monoclinic ordered SnS₀.₄Se₀.₂Te₀.₄ [#12] by r2SCAN → volume 28.0 Å³ per atom
orthorhombic ordered Mg₀.₈Zn₀.₂O [#71] by TM → volume 9.4 Å³ per atom
orthorhombic TaPd₃ [#69] by EAM (force field) → volume 15.7 Å³ per atom; vs experimental value: TaPd3 (I4/mmm): volume 15.01 Å³/atom (diffraction)
monoclinic LaCuSnS₃ [#11], (001)-plane biaxial strain: -1% by vdW-DF-cx → volume 22.5 Å³ per atom
tetragonal Mg₂Sc₂Cu [#139] by HSE06 → volume 20.9 Å³ per atom
rhombohedral ordered TiPtSn₀.₅Si₀.₅ [#160] by PET-OMat-S (machine-learned potential) → volume 18.6 Å³ per atom
rhombohedral CsRb₂Au₃Sb₂ [#166] by PBEsol → volume 32.7 Å³ per atom
trigonal In₅AlAs₃P₃ [#156] by PET-MAD-S 1.6 (machine-learned potential) → volume 26.1 Å³ per atom
Ba10CaLa [I4/mmm] by HSE06 (remark: doubtful: it relaxed to a cell whose proportions differ from the given one's by over 8%) → volume 62.5 Å³ per atom
tetragonal NbVAl₂ [#139] by r2SCAN → volume 15.4 Å³ per atom
rhombohedral ordered Mg₀.₂₅Zn₀.₇₅O [#166], pressure: 8 GPa by LDA → volume 8.9 Å³ per atom
hexagonal YSeF [#187] by vdW-DF3-opt1 → volume 17.9 Å³ per atom; vs experimental value: YSeF (Pnma): volume 21.28 Å³/atom (diffraction)
hexagonal PtSn, (11-20)-plane biaxial strain: -0.8% by mBEEF → volume 19.6 Å³ per atom; vs experimental value: unstrained PtSn (P63/mmc): volume 19.81 Å³/atom (diffraction)
monoclinic ordered AgInSe₀.₅S₁.₅ [#5], (001)-plane biaxial strain: +1.5% by r2SCAN → volume 25.7 Å³ per atom
Pb3Sn2SeTe4 [R-3m] by optB88-vdW → volume 33.1 Å³ per atom
rhombohedral ordered Mg₀.₄Zn₀.₆ [#166] by HSE06 → volume 18.2 Å³ per atom